Calculated properties

Crystal  Space group  System  Theory  Result  experiment
sillimanite (Al2SiO5)  Pnma  Pt substituting for Al (6-fold site), 1 in 8  DFT (r2SCAN)  energy of substitution 8.7 eV  -
BiBr  P-1  Sn substituting for Bi (site 1 of 4), 1 in 16  DFT (LDA)  total spin moment per cell 0.999 Bohr magnetons; highest spin magnetic moment among all atomic sites 0.222 Bohr magnetons  -
monoclinic Ni$_{5}$Pd$_{2}$Pt$_{2}$(001) slab  C2/m  11.0-Å-thick slab  hybrid DFT (HSE06)  calculated bandgap energy 0.0 eV  -
orthorhombic WO$_{2}$  Pbcn  -  DFT (PBEsol)  atomic volume 11 Å³/atom  WO2 (P21/c): volume 11.09 Å³/atom (diffraction)